Al4TeSeS2, nanosheet | HSE06@PBE (remark: doubtful) | ionization potential (IP) 5.83 eV
NaSrAs (#189), point defect Se_{As} (next to 6 Na and 3 Sr), on 1 of 9 sublattice sites | DFT (PBE) (remark: doubtful) | total spin magnetic moment of the cell 0.000 μ_B | largest atomic spin magnetic moment 0.000 μ_B
SnSi4C5 (#160), point defect Sn_{Si}[0] (site 3 of 4), 30-site supercell | HSEsol | calculated widest DOS gap near the Fermi level E_F 1.979 eV | calculated energy gap between occupied and unoccupied states 1.979 eV
(11-20)-oriented GaAl3O6 surface (#148), thickness t = 7.3 Å | HSE06 hybrid DFT | electron affinity χ 3.98 eV
4H-zinc sulphide (#186), point defect V_{Zn}[0] (site 2 of 2), zinc-rich, 32 atoms/cell | SevenNet-l3i5 (machine-learned potential) | formation energy E_f 3.77 eV
Li5In4 (P-3m1), (11-20) surface, 9.4 Å film | DFT (PBEsol) | average nearest-neighbor distance 2.851 Å | slab thickness between the outermost nuclei 7.853 Å | separation of the closest pair of atoms 2.777 Å
GaAlO3 (#155), point defect Ge_{Ga}, with 25% germanium | PBE+D3(BJ) (remark: doubtful: the moment doesn't fit the electron count, so bands are partly filled on this k-mesh) | calculated widest DOS gap near the Fermi level E_F 2.717 eV | calculated energy gap between occupied and unoccupied states 0.000 eV; vs observed: GaAlO3 (alloy, R-3c): band gap 6.45 eV (film, XPS energy-loss onset)
GaAl4PAs4 (R3m), neutral As vacancy (site 3 of 4), 40-atom cell | DFT (PBE) (remark: doubtful) | calculated widest DOS gap near the Fermi level E_F 0.273 eV